In3Ag5O4 in C2/m / DFT-PBEsol / avg. NN distance at the Ag site (2 neighbors): 2.503 Å
SnMgO2 in P21/m / PBE+D3(BJ) / ΔEf: -1.85 eV per atom
ZrSnSi2O8 in Immm, -4.5% biaxial strain in the (001) plane / DFT-PBEsol / atomic volume: 9.3 Å3/atom
F6 Na1 Ni1 Ti1 in P321 / DFT-r2SCAN / max. atomic spin moment ms: 1.740 μB
Ru (elemental ruthenium), under 6 GPa pressure / WC / lowest q = 0 optical phonon frequency ν_opt (minus sign if imaginary): 202.2 1/cm
B2 Fe3 Ni1 in Fmm2, under uniaxial strain of -2% in the [001] direction / DFT (LDA) / average DOS within approximately ±0.2 eV of the Fermi level: 0.839 states/eV per atom / spin polarisation near the Fermi level: -22.97 % / max. atomic spin moment ms: 1.940 μB
SnSi2O6 in C2, -1.2% biaxial strain in the (100) plane / HSE06@PBE / theoretical band-gap energy: 5.22 eV
Cd2 Se3 Zn1 in I-4m2, under biaxial strain of -3% in the (001) plane / Stillinger-Weber (force field) / atomic volume: 25.1 Å3/atom
S1 Se1 W1 in P-6m2 / r2SCAN+rVV10 / theoretical band-gap energy: 0.92 eV [observed: S1 Se1 W1 (P3m1): optical gap 1.84 eV (film, 1 layer, photoluminescence band centre)]
Co2 Hf1 Si2 in I4/mmm / DFT-PBE / average DOS within approximately ±0.2 eV of the Fermi level: 0.528 states/eV per atom
Li1 Mg1 Pt4 in P-6, under biaxial strain of +1.2% in the (0001) plane / LAK / average DOS within approximately ±0.2 eV of the Fermi level: 0.451 states/eV per atom
CrS2 (chromium disulfide) in Fd-3m, starting from the R-3m structure / DFT (LDA) / average DOS within approximately ±0.4 eV of the Fermi level: 0.759 states/eV per atom / spin polarisation near the Fermi level: 72.02 % / max. atomic spin moment ms: 2.008 μB
Fe1 P1 Se3 in R-3, under 1.5 GPa pressure / PBE+D3(BJ) (remark: doubtful) / cell length a: 6.175 Å / unit cell dimension c: 16.27 Å / density ρ: 6.001 g cm⁻³ / average nearest-neighbor distance: 2.312 Å / shortest Fe–X distance (X in the first shell): 2.366 Å / longest Fe–X distance (X = first-shell neighbor): 2.384 Å
ordered Al0.75In0.25N in Pm-3m, under 6 GPa pressure / DFT (LDA) / static dielectric constant ε0: 34.2
As1 I1 Li4 in I4/mmm / PET-OMAD-S (machine-learned potential) / elastic constant C44: 6.01 GPa
Bi1 Fe1 O6 Sr2 in Fm-3m / DFT-PBEsol (remark: not the ground state; doubtful) / atomic volume: 13.3 Å3/atom
Ga1 In1 Se1 Te1 in P42/mcm / DFT-PBE / atomic volume: 28.9 Å3/atom
Ba2 O6 Pb1 Zr1 in P4/mmm / MACE-MPA-0 (machine-learned potential) / atomic volume: 15.9 Å3/atom
MoP (molybdenum monophosphide) in P63/mmc / LAK / average DOS within approximately ±0.2 eV of the Fermi level: 0.380 states/eV per atom
Heusler ZrCu2Al / DFT (LDA) / average DOS within approximately ±0.2 eV of the Fermi level: 0.323 states/eV per atom / avg. Fermi velocity vF: 7.021 10⁵ m/s
HfNCl in R-3m / r2SCAN+D3(BJ) / relative permittivity εr (electronic contribution, averaged over directions): 4.862
ZrSe2 (zirconium(IV) selenide), 2D slab / HSEsol / theoretical band-gap energy: 1.02 eV
4H-metallic silver in P63/mmc / PET-OMat-S (machine-learned potential) / relative total energy (R-3m phase taken as zero): -0.09 meV/atom
Al1 As1 B1 N1 in P3m1 / DFT (LDA) / hole effective mass mh* harmonically averaged over directions: 0.324 m₀ / Voigt–Reuss–Hill shear modulus: 108.6 GPa / polycrystalline Young's modulus (Hill): 264.3 GPa / elastic constant C11: 347.0 GPa / elastic constant C12: 74.90 GPa